DFT results

We ran LDA+SOC on rhombohedral VO (R-3m) (remark: without LO-TO splitting) and found that its highest phonon wavenumber at q = 0 (without LO–TO splitting) is 411 1/cm.

We ran rVV10 on rhombohedral GeSb2Te4 (R3m) (remark: without LO-TO splitting) and found that its highest phonon wavenumber at q = 0 (without LO–TO splitting) is 171 1/cm. Experiment gives GeSb2Te4 (alloy, R-3m) a highest zone-centre phonon of 172.5 cm⁻¹ (film, Raman scattering at 633 nm).

We ran HSE06 on trigonal ordered Zn0.5Hg0.5Te (P3m1) (remark: without LO-TO splitting) and found that its highest phonon wavenumber at q = 0 (without LO–TO splitting) is 181 1/cm.

When tetragonal ordered YW0.5Mo0.5 (P4mm) is calculated with PET-OMat-S (machine-learned potential) (remark: without LO-TO splitting), the highest phonon wavenumber at q = 0 (without LO–TO splitting) is 226 1/cm.

We ran HSE06 on monoclinic SnCaAs2O8 (C2/m) (remark: without LO-TO splitting) and found that its highest phonon wavenumber at q = 0 (without LO–TO splitting) is 968 1/cm.

When trigonal In3AsSb2 (P3m1) is calculated with PBEsol (remark: without LO-TO splitting), the highest phonon wavenumber at q = 0 (without LO–TO splitting) is 203 1/cm.

We ran SevenNet-0 (machine-learned potential) on MgAs2 (I4122) (remark: without LO-TO splitting) and found that its highest phonon wavenumber at q = 0 (without LO–TO splitting) is 248 1/cm.

We ran PBEsol on orthorhombic ordered Hg0.75Zn0.25S (Amm2) (at 2 GPa) (remark: without LO-TO splitting) and found that its highest phonon wavenumber at q = 0 (without LO–TO splitting) is 315 1/cm.

We ran vdW-DF3-opt2 on LiAuS (Cmcm) (remark: without LO-TO splitting) and found that its highest phonon wavenumber at q = 0 (without LO–TO splitting) is 404 1/cm.

We ran PBEsol on tetragonal WSc (P4/nmm) (remark: without LO-TO splitting) and found that its highest phonon wavenumber at q = 0 (without LO–TO splitting) is 242 1/cm.

We ran r2SCAN+D3(BJ) on hexagonal ordered W0.5Mo0.5S2 (P-6m2) (-2% uniaxial strain along [11-20]) (remark: without LO-TO splitting) and found that its highest phonon wavenumber at q = 0 (without LO–TO splitting) is 478 1/cm.

We ran PBEsol on triclinic GaInZnSe3Te (P1) (remark: without LO-TO splitting) and found that its highest phonon wavenumber at q = 0 (without LO–TO splitting) is 237 1/cm.

We ran PBEsol on tetragonal MoWPbSrO8 (I-4) (remark: without LO-TO splitting) and found that its highest phonon wavenumber at q = 0 (without LO–TO splitting) is 908 1/cm.

We ran PBEsol on monoclinic In2Te (C2/m) (-3% biaxial strain in the (001) plane) (remark: without LO-TO splitting) and found that its highest phonon wavenumber at q = 0 (without LO–TO splitting) is 134 1/cm.

We ran HSE06 on tetragonal Re2NbZr (P4/mmm) (+3.38% shear strain between [100] and [001]) (remark: without LO-TO splitting) and found that its highest phonon wavenumber at q = 0 (without LO–TO splitting) is 293 1/cm.

We ran PET-MAD-S 1.6 (machine-learned potential) on AuSnSb (P3m1) (remark: without LO-TO splitting) and found that its highest phonon wavenumber at q = 0 (without LO–TO splitting) is 142 1/cm.

When WRh3 (Pm-3m) is calculated with PBEsol (remark: without LO-TO splitting), the highest phonon wavenumber at q = 0 (without LO–TO splitting) is 219 1/cm.

When BSi2P (I-42d) is calculated with PET-MAD-S 1.6+D3(BJ) (machine-learned potential) (remark: without LO-TO splitting), the highest phonon wavenumber at q = 0 (without LO–TO splitting) is 763 1/cm.

We ran r2SCAN on hexagonal Cr3Ta4 (P6/mmm) (+3.6% uniaxial strain along [0001], other dimensions held) (remark: without LO-TO splitting) and found that its highest phonon wavenumber at q = 0 (without LO–TO splitting) is 294 1/cm.

We ran HSEsol+SOC on tetragonal CuTi2ZrN (P4/mmm) (remark: without LO-TO splitting) and found that its highest phonon wavenumber at q = 0 (without LO–TO splitting) is 708 1/cm.

We ran PBEsol on rhombohedral Ga3AlZn2O8 (R-3m) (remark: without LO-TO splitting) and found that its highest phonon wavenumber at q = 0 (without LO–TO splitting) is 697 1/cm.

We ran PET-OMat-S (machine-learned potential) on orthorhombic Ga4HgZnAg2Pr2 (C222) (remark: without LO-TO splitting) and found that its highest phonon wavenumber at q = 0 (without LO–TO splitting) is 233 1/cm.

When In5P2AsSb2 (I-4m2) is calculated with PBEsol (remark: without LO-TO splitting), the highest phonon wavenumber at q = 0 (without LO–TO splitting) is 294 1/cm.

We ran rVV10 on V2Te (P4/nmm) (on the lattice of Ta2Te) (remark: doubtful: a control may not isolate what it is meant to, or may not be quite as described; without LO-TO splitting) and found that its highest phonon wavenumber at q = 0 (without LO–TO splitting) is 260 1/cm.

When rhombohedral AlLuB2O6 (R-3) is calculated with PBEsol (remark: without LO-TO splitting), the highest phonon wavenumber at q = 0 (without LO–TO splitting) is 1246 1/cm.

We ran PET-MAD-S 1.6 (machine-learned potential) on trigonal Cu2Rh (P-3m1) (remark: without LO-TO splitting) and found that its highest phonon wavenumber at q = 0 (without LO–TO splitting) is 232 1/cm.

When cubic AgYCs2Br6 (Fm-3m) is calculated with r2SCAN (remark: without LO-TO splitting), the highest phonon wavenumber at q = 0 (without LO–TO splitting) is 194 1/cm.

We ran HSE06 on trigonal Ga2Ir2YMg (P-3m1) (+2% biaxial strain in the (0001) plane) (remark: without LO-TO splitting) and found that its highest phonon wavenumber at q = 0 (without LO–TO splitting) is 287 1/cm.

We ran r2SCAN on BaSr2Tl3S3Cl3 (Cm) (-1% biaxial strain in the (001) plane) (remark: without LO-TO splitting) and found that its highest phonon wavenumber at q = 0 (without LO–TO splitting) is 226 1/cm.

When monoclinic Ag2SrSiSTe3 (Cm) (on the lattice of BaAg2SiSTe3) is calculated with HSE06 (remark: without LO-TO splitting), the highest phonon wavenumber at q = 0 (without LO–TO splitting) is 500 1/cm.

We ran PBEsol on rhombohedral AuAg3Se2 (R32) (+2% uniaxial strain along [11-20]) (remark: without LO-TO splitting) and found that its highest phonon wavenumber at q = 0 (without LO–TO splitting) is 201 1/cm.

When tetragonal Ti2N2O (I4/mmm) (on the lattice of Zr2N2O) is calculated with HSE06 (remark: without LO-TO splitting), the highest phonon wavenumber at q = 0 (without LO–TO splitting) is 497 1/cm.